Formula	Symmetry	System	Method	Remark	Result	experiment
tetragonal SrAgCuGe$_2$	No. 119	-	PET-OMat-S (machine-learned potential)	-	E$_{form}$ -0.3 eV/atom	-
orthorhombic AgSbTe$_2$	No. 62	-	BLYP	-	calculated VBM–CBM gap 0.7 eV	AgSbTe2 (alloy, Fm-3m): band gap = 0.3 eV (optical reflectance)
trigonal ordered Zn$_{0.5}$Hg$_{0.5}$Te	No. 156	+3% biaxial strain parallel to (11-20), zero out-of-plane strain	r²SCAN	-	E(ε) − E(0) 17.35 meV/atom; ⟨σ$_∥$⟩ (tension positive) 2.694 GPa	-
LaSc2N	R-3m	-	GGA-PBEsol	-	mean density of states in a window of roughly ±0.2 eV centred on E$_F$ 1.183 states/eV per atom; mean Fermi velocity ⟨v$_F$⟩ 2.815 10⁵ m/s; C$_{11}$ 163.1 GPa; C$_{12}$ 39.25 GPa; C$_{13}$ 21.39 GPa; C$_{33}$ 82.83 GPa	-
orthorhombic WAu$_5$	No. 65	-	AM05	doubtful: it includes the strain energy of another functional's geometry	E$_{form}$ 0.4 eV/atom	-
wurtzite AlN	P63mc	+0.5% uniaxial strain along [0001]	HSE	-	calculated VBM–CBM gap 5.6 eV	unstrained AlN (adamantine, P63mc): band gap = 6.2 eV (300 K)
monoclinic AgInSn	No. 10	-	GGA-PBEsol	-	min. optical phonon freq. at Γ (imag. as negative) 35.55 cm^-1; total EPC strength λ 0.656; electron mean free path (EMFP) at 300 K 7.686 nm	-
15R-ZnS	R3m	-3% uniaxial strain along [1-100]	r²SCAN	-	ε$_s$ 8	unstrained ZnS (phase not stated): static permittivity = 8.3 (300 K)
BiAsS3	Pmn21	-	PET-OMAD-S+D3(BJ) (machine-learned potential)	-	ω$_{max}$(Γ) of the simulation cell 341.9 cm^-1	-
Ag2BePbSe4	#82	on the lattice of BeAg2GeSe4	PET-OMat-S (machine-learned potential)	-	min. optical phonon freq. at Γ (imag. as negative) 10.48 cm^-1	-
HfMoS2Te2	P-6m2	-	r²SCAN+rVV10	-	volumetric mass density 6.903 g/cm3; mean distance to the closest neighbouring atom 2.642 Å; unit cell dimension a 3.530 Å; length of lattice vector c 13.24 Å; mean bond length between the Hf site and its 6 nearest neighbours 2.564 Å	-
rhombohedral MgIn$_2$SnO$_6$	No. 146	under uniaxial strain of +1% in the [1-100] direction, other dimensions fixed	GGA-PBEsol	-	ε$_s$ 12	-
tetragonal AuAg$_2$Zn	No. 119	-	GGA-PBEsol	-	min. optical phonon freq. at Γ (imag. as negative) 82.98 cm^-1; e-ph resistivity at 300 K (I ∥ ab) 5.282 micro-ohm cm; phonon-induced electrical resistivity in the c direction at 300 K 4.846 micro-ohm cm; total EPC strength λ 0.319; electron mean free path (EMFP) at 300 K 17.22 nm	-
rhombohedral YGaH$_6$	No. 166	-	r²SCAN	-	volumetric mass density 4.001 g/cm3; mean distance to the closest neighbouring atom 1.797 Å; unit cell dimension a 4.290 Å; length of lattice vector c 12.87 Å; mean bond length between the Ga site and its 6 nearest neighbours 1.712 Å	-
tetragonal AuCuAl$_2$Se$_4$	No. 82	-	SevenNet-l3i5 (machine-learned potential)	-	E$_{form}$ -0.5 eV/atom	-
orthorhombic CaAuLi	No. 44	-	DFT-LDA	-	average volume per atom 20 Å³/atom	-
orthorhombic TaMoCN	No. 25	-	GGA-PBEsol	without LO-TO splitting	highest-frequency Γ mode without LO–TO splitting 684 cm^-1	-
trigonal V$_4$CN	No. 164	-	SevenNet-l3i5 (machine-learned potential)	without LO-TO splitting	highest-frequency Γ mode without LO–TO splitting 599 cm^-1	-
CsBr2	C2/m	-	DFT-LDA	without LO-TO splitting	highest-frequency Γ mode without LO–TO splitting 229 cm^-1	-
B2 RhAl	No. 221	+2% biaxial strain parallel to (111), zero out-of-plane strain	r²SCAN	without LO-TO splitting	highest-frequency Γ mode without LO–TO splitting 283 cm^-1	-
NiAs-type BaO	No. 194	-	GLLB-SC	-	calculated VBM–CBM gap 5.4 eV	BaO (rocksalt, Fm-3m): band gap = 4.0 eV
Si2Se3O	C2	-	evGW@r²SCAN	-	calculated VBM–CBM gap 4.6 eV	-
monoclinic CsRbH$_2$Se$_2$	No. 6	-	r²SCAN	-	unit cell dimension a 4.817 Å; lattice parameter b 5.552 Å; length of lattice vector c 7.354 Å; volumetric mass density 3.265 g/cm3; mean distance to the closest neighbouring atom 2.063 Å; β (conventional cell) 102.0 degrees	-
rhombohedral InAl$_4$P$_4$As	No. 160	-	GGA-PBEsol	doubtful: the differences between the cells may be largely numerical noise or rounding	c-axis κ$_{lat}$ at 300 K 14.17 W m⁻¹ K⁻¹	-